DFT results

According to PBEsol, O2Ti-II (space group Pbcn, no. 60) (-1.5% uniaxial strain along [001]) has an atomic volume of 10.1 Å3/atom. Experiment gives unstrained O2Ti (P42/mnm) a volume of 10.41 Å³/atom (diffraction).